Calculated properties

When a neutral Cr vacancy (V_Cr) in Pt₃Cr (#139) (32-site supercell, μ_Cr at the Cr-rich limit) is calculated with DFT (PBEsol), the energy of formation is 2.13 eV. When a substitutional In impurity at the Al site (In_Al) in AlCa₂GeP (#2) (1 of 6 replaced) is calculated with DFT (PBEsol), the energy of substitution is 0.56 eV. When Cu₂La₂O₅(010) (#55) (20.8 Å slab) is calculated with r2SCAN meta-GGA, the surface energy per unit area is 0.71 J m-2. We ran r2SCAN+D3(BJ)-ATM on a neutral N interstitial in Ca2PtAu (Fm-3m) (32-atom cell, from the pure elements) (remark: doubtful) and found that its energy of formation is -0.12 eV. When Ge substituting for Al in LaYGaAl (F-43m) (1 in 16) is calculated with r2SCAN+SOC, the D(E) averaged from about 0.4 eV below to about 0.4 eV above EF is 0.430 states/eV per atom. When a neutral Fr vacancy (V_Fr) in Rb₃FrSe₂ (#115) (24-site supercell, all Δμ = 0 relative to the elemental phases) is calculated with r2SCAN meta-GGA, the energy of formation is 2.66 eV. When As substituting for Cu in LaCuO3 (R-3c) (12.5% As) is calculated with MS-PBEl, the D(E) averaged from about 0.4 eV below to about 0.4 eV above EF is 0.257 states/eV per atom. We ran PET-OMAD-S (machine-learned potential) on a neutral S vacancy (V_S) (site 4 of 4) in Mo₂WZrS₈ (#187) (36-site supercell, all Δμ = 0 relative to the elemental phases) (remark: doubtful: it includes the strain energy of another functional's geometry) and found that its energy of formation is 2.38 eV. When Rh₃V₂Mg(101) (#123) (10.9 Å slab) is calculated with DFT (PBEsol), the surface energy per unit area is 2.26 J m-2. We ran r2SCAN meta-GGA on monoclinic GeO₂ and found that its calculated Eg is 2.86 eV. Measurements on GeO2 (rutile, P42/mnm) find a band gap of 4.6 eV. We ran DFT (PBEsol) on neutral H in an interstitial position (Hᵢ) in CrInO₃ (#148) (40-atom supercell) (remark: doubtful: the moment doesn't fit the electron count, so bands are partly filled on this k-mesh) and found that its net spin magnetisation per cell is 23.53 μB and its max. atomic spin moment ms is 2.485 μB. When Sn₂PtIrMn₂ (#115) is calculated with r2SCAN meta-GGA (remark: doubtful), the magnetic moment per atom is 1.32 Bohr magnetons per atom. In the lab, MnPt0.5Ir0.5Sn (alloy, cubic half-Heusler, F-43m) shows a saturation moment per atom of 0.9267 μB (5 K, SQUID-VSM isothermal magnetisation).